Computed values

At the PBE+D3(BJ) level, ordered Ge0.2Si0.8C [I-4] shows a volume of 11 Å³/atom.
According to EAM (force field), Fe5Co6Pt2Ni [P4mm] (+3% uniaxial strain along [110]) has a volume of 12 Å³/atom.
According to DFT-r2SCAN, A15 trichromium silicide has a volume of 11 Å³/atom. When it is measured, the volume is 11.81 Å³/atom (diffraction).
At the SevenNet-l3i5 (machine-learned potential) level, W3Ti4MoSi8 [Pm] shows a volume of 15 Å³/atom.
At the DFT (LDA) level, Cu2In2SSe3 [C2] shows a volume of 23 Å³/atom.
According to DFT-r2SCAN, Ag2I3 [R-3c] (at 3 GPa) has a volume of 30 Å³/atom.
According to PET-OMat-S (machine-learned potential), RbPbI2Br [P4/mmm] (at 1.5 GPa) has a volume of 45 Å³/atom.
At the DFT-PBEsol level, NiPt3Al6 [P3m1] shows a volume of 15 Å³/atom.